First-principles data

Compound; Symmetry; Case; Functional; Remark; Result; expt.
Ta5WMo4; P4/mmm; -; PBEsol; -; average volume per atom 16.4 Å^3/atom; -
C₄H₆O₄; P2₁/c, no. 14; -; r2SCAN+rVV10; -; average volume per atom 8.9 Å^3/atom; volume = 8.63 Å³/atom (140 K, diffraction)
Al₃O₂Sc₉; P3̄m1, no. 164; -2.4% uniaxial strain along [11-20]; MACE-MPA-0 (machine-learned potential); -; average volume per atom 18.2 Å^3/atom; -
BaK₂MnO₈V₂; P3̄m1, no. 164; -2% biaxial strain in the (11-20) plane; mBJ; -; net magnetization 0.36 μB/atom; -
FeNi₂Pd₆; Fmmm, no. 69; -1.2% biaxial strain in the (001) plane; EAM (force field); -; "ΔE vs. the undeformed cell 1.951 meV per atom; avg. in-plane stress (+ = tension) -1.970 GPa"; -
Ge₃Mo₅; I4/mcm, no. 140; +1.5% uniaxial strain along [001], other dimensions held; r2SCAN+SOC; -; density of states within about 0.4 eV of the Fermi energy 0.658 states/eV per atom; -
F₆InSb; C2/m, no. 12; +1.5% uniaxial strain along [100]; PBEsol; doubtful; harmonic average of the effective mass of holes over crystal directions 1.181 m0; -
ordered Sn₀.₄Si₀.₆; Imma, no. 74; -; TM; doubtful: it includes the strain energy of another functional's geometry; ΔHf 0.15 eV atom⁻¹; -
Cd₂Hg₂KP₃; R3̄m, no. 166; -; PET-MAD-S 1.6 (machine-learned potential); -; average volume per atom 25.0 Å^3/atom; -
AsB₂Ga₂N₃; P3m1, no. 156; -; PET-OMAD-S (machine-learned potential); doubtful: it includes the strain energy of another functional's geometry; ΔHf -0.24 eV atom⁻¹; -
LaInAl2O6; R32; -; r2SCAN; -; "ρ_calc 6.395 g cm⁻³; average nearest-neighbor distance 1.973 angstrom; unit cell dimension a 5.277 angstrom; lattice constant c 13.04 angstrom; average In-site bond length (3 nearest neighbors) 2.141 angstrom"; -
elpasolite Cl₆Cs₂NaYb; -; +2.4% biaxial strain in the (001) plane; PBEsol; 4f levels left out; avg. in-plane stress (+ = tension) 0.983 GPa; -